DFT results

formula & symmetry & system & functional & remark & result & observed \\
\hline
tin selenide & Fmm2 & at 3 gigapascals & r2SCAN+rVV10 & - & volume per atom 26 Å³/atom & SnSe (Fm-3m) at ambient pressure: volume = 27.27 Å³/atom (diffraction) \\
ScW5 & P2/m & - & HSE & - & calculated bandgap 0.0 eV & - \\
InGa3PSb2As & Pmm2 & - & PET-MAD-S 1.6 (machine-learned potential) & - & longitudinal sound velocity vl (polycrystalline) 4.312 km/s; shear sound speed (polycrystalline) 2.470 km/s; θD from elastic constants 274.1 K & - \\
KLu2F7 & Cmmm & - & SevenNet-0 (machine-learned potential) & - & Hill shear modulus 22.44 GPa; VRH Young's modulus 60.49 GPa; highest Γ-point phonon frequency of the simulation cell 516.6 cm^-1; Hill-averaged Poisson ratio 0.348; longitudinal sound velocity vl (polycrystalline) 4.246 km/s; shear sound speed (polycrystalline) 2.051 km/s & - \\
KGdPo2 & P6_3/mmc & - & GGA-PBEsol & - & θD from elastic constants 143.6 K & - \\
ScIn2N3 & Imm2 & - & GGA-PBEsol & doubtful & direction-averaged optical dielectric constant 7.196; mean long-wavelength refractive index 2.683 & - \\
MoPt2 & Immm & -0.8% biaxial strain in the (100) plane & MEAM (force field) & - & volume per atom 15 Å³/atom & unstrained MoPt2 (Immm): volume = 14.77 Å³/atom (diffraction) \\
SrMgAsCl & R3m & - & GGA-PBEsol & - & static k value 12 & - \\
Heusler YCu2In & Fm-3m & - & LDA+SOC & - & volume per atom 17 Å³/atom & volume = 17.98 Å³/atom (diffraction) \\
VCrW & I4mm & - & SevenNet-l3i5 (machine-learned potential) & - & frequency of the lowest Γ-point optical mode (negative values denote imaginary frequencies) 154.8 cm^-1 & - \\
Ca2Rh6GaSnGe2 & P-6m2 & - & r²SCAN & - & volume per atom 18 Å³/atom & - \\
LiInSeS & I2_12_12_1 & - & r²SCAN & - & frequency of the lowest Γ-point optical mode (negative values denote imaginary frequencies) 76.66 cm^-1 & - \\
CoPt2Cu & Pmmm & - & HISS & without LO-TO splitting & highest Γ-point phonon frequency 224 cm^-1 & - \\
Zr6RuAlC4 & P-6m2 & - & PET-MAD-S 1.6 (machine-learned potential) & - & C44 83.50 GPa; Hill-averaged Poisson ratio 0.237; longitudinal sound velocity vl (polycrystalline) 6.693 km/s; shear sound speed (polycrystalline) 3.931 km/s; θD from elastic constants 521.4 K & - \\
HfGe & Cmcm & - & GGA-PBEsol & - & E_f -0.7 eV atom⁻¹ & - \\
ordered In0.2Al0.8P & R3m & - & PET-OMat-S (machine-learned potential) & - & E_f -0.5 eV atom⁻¹ & - \\